Q: What does r2SCAN+SOC give for Na2ThAs2 [P-3m1] (-1.2% biaxial strain in the (11-20) plane)?
A: The strain energy is 2.247 meV/atom and the mean biaxial stress (tension positive) is -1.160 GPa.

Q: What does DD-r2SCANH give for Mg2CdHgTe4 [P3m1] (-2% biaxial strain in the (0001) plane)?
A: The calculated smallest direct gap is 1.552 eV.

Task: estimate the GGA-PBEsol result for AlGaPSb [No. 115].
Answer: lowest optical phonon frequency at Γ (imaginary shown as negative) 54.44 cm^-1, Tr(κ_L)/3 at 300 K 19.76 W/mK, basal-plane (⊥ c) lattice thermal conductivity at T = 300 K 22.74 W/mK, lattice thermal conductivity parallel to c (300 K) 13.80 W/mK and orientation-averaged phonon thermal conductivity at 300 K for isotopically pure material 20.23 W/mK

Q: What does PET-MAD-S 1.6+D3(BJ) (machine-learned potential) give for cinnabar-type HgSe [No. 154]?
A: The volume per atom is 26.7 Å³/atom.
Experimentally, HgSe (F-43m) has a volume of 27.98 Å³/atom (diffraction).

Task: estimate the r²SCAN result for KSrP [F-43m].
Answer: calculated smallest direct gap 1.800 eV

Q: What does HSE06+BSE give for CdSiF6 [R-3] (+2% biaxial strain in the (10-10) plane)?
A: The binding energy E_b of the lowest-energy direct exciton is 1.640 eV, the first bright exciton energy E_X is 6.201 eV and the index of refraction at 589 nm (excitons included) is 1.457.

Q: What does GGA-PBEsol give for intermetallic Ta4WRu3 [No. 139]?
A: The calculated band gap E_g is 0.00 eV.

Task: estimate the GGA-PBEsol result for Au2SrBa4S4O4 [No. 71] (remark: doubtful: the cell and its end members may not have kept one structure).
Answer: energy of mixing ΔE_mix (reference states: Ba4SrAu2O8 and Ba4SrAu2S8, both in space group I4/mmm) 118.4 meV/atom

Q: What does MVS give for InSiCN [No. 156]?
A: The direction-averaged hole mass m_h (harmonic mean) is 0.560 m0.

Task: estimate the mBEEF result for Sr2AsBr [No. 166] (+3.6% equibiaxial strain in (0001)).
Answer: volume per atom 35.5 Å³/atom

Q: What does r²SCAN give for potassium indium gallium sulfide (K2InGaS4) [No. 82]?
A: The density is 3.000 g/cc, the mean nearest-neighbor separation is 2.525 Å, the cell length a is 7.071 Å, the lattice constant c is 8.658 Å and the mean distance between the potassium site and the 4 closest atoms is 3.150 Å.

Task: estimate the HSE06+D3 result for BiSeBr [P21/m].
Answer: calculated smallest direct gap 2.312 eV
When BiSeBr (Pnma) is measured, the smallest direct gap is 1.54 eV (film, room-temperature photoluminescence peak).